Q: What does DFT-LDA give for CoAl (Pm$\bar{3}$m) (at the lattice parameters of RuAl)?
A: The elastic constant C44 is 88.85 GPa, the largest spin moment on one atom is 0.000 μB, the Poisson's ratio (Hill average) is 0.196, the longitudinal speed of sound in a polycrystal is 5.818 km/s, the transverse speed of sound in a polycrystal is 3.577 km/s and the elastic Debye temperature is 500.5 K.
Experiment gives unstrained CoAl (Pm-3m) a Debye temperature of 630 K (calorimetric, adiabatic low-temperature calorimetry).

Q: What does DFT (PBEsol) give for YScAlN$_{3}$ (P3m1)?
A: The lattice constant a is 3.180 Å, the lattice constant c is 7.704 Å, the density is 4.992 g/cm³, the mean distance to the nearest neighbour is 2.210 Å, the shortest distance from N to its first shell of neighbours is 2.142 Å and the longest distance from N to its first shell of neighbours is 2.341 Å.

Q: What does DFT (PBE) give for HfZrSO (P3m1)?
A: The theoretical band gap is 0.00 eV.

Q: What does MACE-MPA-0 (machine-learned potential) give for the sodium magnesium gallium oxide NaMgGaO3 (C2/c)?
A: The formation energy is -2.03 eV/atom.

Task: estimate the DFT (PBE) result for the Sm-Co-Zn compound SmCo2Zn (P63/mmc).
Answer: volume 15.9 Å³/atom

Q: What does DFT (PBE) give for CuGaSSe (I2$_{1}$2$_{1}$2$_{1}$)?
A: The formation energy is -0.53 eV/atom.

Task: estimate the r2SCAN0 result for columbite-type SnO$_{2}$.
Answer: theoretical band gap 3.75 eV
In the lab, SnO2 (Pbcn) shows a band gap of 3.74 eV (film, optical transmission).

Task: estimate the DFT (PBEsol) result for Mg$_{3}$Ir (P6$_{3}$/mmc) (under biaxial strain of +4.5% in the (0001) plane).
Answer: lattice constant a 4.745 Å, lattice constant c 8.066 Å, density 5.599 g/cm³, mean distance to the nearest neighbour 2.662 Å, shortest distance from Mg to its first shell of neighbours 2.636 Å and longest distance from Mg to its first shell of neighbours 3.075 Å
When unstrained Mg3Ir (P63/mmc) is measured, a = 4.549, c = 8.229 Å (diffraction).

Q: What does AM05 give for BaIn (Pm$\bar{3}$m)?
A: The density of states within about 0.2 eV of the Fermi level is 0.838 states/eV per atom and the mean Fermi velocity is 4.947 10⁵ m/s.

Task: estimate the PET-OMat-S (machine-learned potential) result for W$_{7}$Co (Im$\bar{3}$m).
Answer: volume 15.6 Å³/atom

Task: estimate the PET-OMat-S (machine-learned potential) result for PbSrHf$_{2}$O$_{6}$ (P4/mmm) (at 3 GPa).
Answer: elastic constant C44 76.83 GPa

Q: What does PET-OMAD-S (machine-learned potential) give for TiN (under biaxial strain of -1.5% in the (001) plane)?
A: The lowest optical phonon at the zone centre (negative if imaginary) is 509.9 cm⁻¹.

Q: What does r2SCAN meta-GGA give for SnBiF (P-6m2)?
A: The density of states within about 0.2 eV of the Fermi level is 0.433 states/eV per atom and the mean Fermi velocity is 7.922 10⁵ m/s.

Task: estimate the revPBE+D3(BJ) result for ordered Ga$_{0.8}$Al$_{0.2}$As (Imm2) (under uniaxial strain of -0.75% in the [100] direction).
Answer: theoretical band gap 0.75 eV
Measurements on Ga0.8Al0.2As (alloy, F-43m) find a band gap of 1.76 eV (film, low temperature, -400 mV bias, photocurrent onset).

Task: estimate the DFT (PBE) result for t-HfO$_{2}$ (under uniaxial strain of -1% in the [001] direction).
Answer: lowest optical phonon at the zone centre (negative if imaginary) 52.57 cm⁻¹

Task: estimate the DFT (PBEsol) result for PbSrHfTiO$_{6}$ (Pmm2).
Answer: formation energy -2.89 eV/atom

Q: What does DFT (PBE) give for GaSb (under biaxial strain of +1.5% in the (110) plane, other dimensions fixed)?
A: The lowest optical phonon at the zone centre (negative if imaginary) is 201.7 cm⁻¹.

Q: What does DFT (PBEsol) give for In2Al2PSb3 (Pmm2)?
A: The theoretical smallest direct gap is 0.355 eV.

Q: What does SevenNet-0 (machine-learned potential) give for Al$_{2}$B$_{3}$N$_{3}$P$_{2}$ (Cm) (at 5 GPa)?
A: The volume is 9.5 Å³/atom.

Task: estimate the r2SCAN+rVV10 result for Co$_{2}$PtNi (Cmmm).
Answer: magnetic moment 1.24 μB/atom

Task: estimate the DFT-LDA result for TiPt$_{4}$Te$_{6}$Se$_{4}$ (P3m1) (under biaxial strain of +2.4% in the (0001) plane) (remark: doubtful).
Answer: density of states within about 0.4 eV of the Fermi level 0.406 states/eV per atom

Q: What does PBE+D3(BJ) give for TaSnS$_{3}$Se (P3m1)?
A: The density is 6.147 g/cm³, the mean distance to the nearest neighbour is 2.540 Å, the lattice constant a is 3.532 Å, the lattice constant c is 11.87 Å and the mean distance from the Ta site to its 6 nearest neighbours is 2.557 Å.

Q: What does DFT (PBE) give for Ga4PN3 (P-43m) (at 5 GPa)?
A: The lattice constant a is 4.748 Å, the density is 5.460 g/cm³, the mean distance to the nearest neighbour is 2.034 Å, the shortest distance from P to its first shell of neighbours is 2.218 Å, the longest distance from P to its first shell of neighbours is 2.218 Å and the change in volume is -3.416 %.

Q: What does MACE-MPA-0 (machine-learned potential) give for Mo$_{6}$SiAs (Pm$\bar{3}$)?
A: The shear modulus (Hill average) is 73.70 GPa, the Young's modulus (Hill average) is 202.9 GPa, the elastic constant C11 is 407.5 GPa, the elastic constant C12 is 207.9 GPa, the elastic constant C44 is 60.06 GPa and the Poisson's ratio (Hill average) is 0.377.